Computed values

| Compound | Symmetry | Case | measured | Functional | Remark | ΔHf [eV per atom] |
|---|---|---|---|---|---|---|
| ordered Mg0.5Zn0.5O | P4/mmm | - | - | r2SCAN | doubtful: it includes the strain energy of another functional's geometry | -2.30 |
| Pt3NiSi4 | Pm | - | - | PBEsol | - | -0.70 |
| Al2InGa2P5 | Imm2 | - | - | PBE | - | -0.46 |
| ordered Hf0.5Ti0.5O2 | I4_1/amd | - | Hf0.5Ti0.5O2 (orthorhombic alpha-PbO2 type, disordered, Pbcn): formation enthalpy -3.513 eV/atom (powder, 298 K, oxide-melt solution calorimetry with tabulated oxide enthalpies) | PBE | - | -3.03 |
| Li2AgP | P6_3/mmc | - | - | r2SCAN | doubtful: it includes the strain energy of another functional's geometry | -0.56 |
| Al2NP | P3m1 | - | - | PBEsol | doubtful: it includes the strain energy of another functional's geometry | -0.71 |
| SnGeSeTe | Pm | - | - | LDA | doubtful: it includes the strain energy of another functional's geometry | -0.19 |
| ordered Sc0.5In0.5N | R-3m | - | - | PBE | doubtful: it includes the strain energy of another functional's geometry | -0.76 |
| w-BN | P6_3mc | - | formation enthalpy -1.36 eV/atom (w-BN (wurtzitic), 298 K, derived from measured w-BN to h-BN transformation enthalpy, differential scanning calorimetry) | PET-OMAD-S (machine-learned potential) | - | -1.37 |
| W2Mo2S7Se | Pm | - | - | LDA | doubtful: it includes the strain energy of another functional's geometry | -1.02 |
| Ba2TiSnO6 | P4/mmm | - | - | rSCAN | doubtful: it includes the strain energy of another functional's geometry | -2.95 |
| Ba4Sn3PbS8 | P1 | - | - | r2SCAN | - | -1.52 |
| Ba2TaSnO6 | Fm-3m | - | - | WC | - | -2.61 |
| ordered W0.5Mo0.5O3 | Pmn2_1 | isolated sheet, 1 layer | - | PBE | doubtful: it includes the strain energy of another functional's geometry | -1.99 |
| TaW2ZrSe6S2 | Pm | - | - | r2SCAN+rVV10 | doubtful: it includes the strain energy of another functional's geometry | -0.88 |
| PtMo3Se8 | Pmm2 | - | - | vdW-DF | doubtful: it includes the strain energy of another functional's geometry | -0.34 |
| NaLi2TlTe3 | P4/mmm | - | - | PBE | - | -0.50 |
| MnBi2Te4 | R-3m | - | - | MACE-MPA-0+D3(BJ) (machine-learned potential) | - | -0.23 |
| ordered Si0.875Ge0.125 | R3 | - | - | SevenNet-l3i5 (machine-learned potential) | - | 0.18 |
| AlGa4P4Sb | Cm | - | - | PBE | - | -0.37 |
| BaSrCuO3 | Imm2 | - | - | LDA | - | -2.33 |
| MgAlInS4 | Imma | - | - | PET-OMAD-S (machine-learned potential) | - | -1.03 |
| L12 Fe3Ni | - | - | - | PBEsol | - | 0.05 |
| GaAlO3 | R32 | - | - | MACE-MPA-0 (machine-learned potential) | - | -2.57 |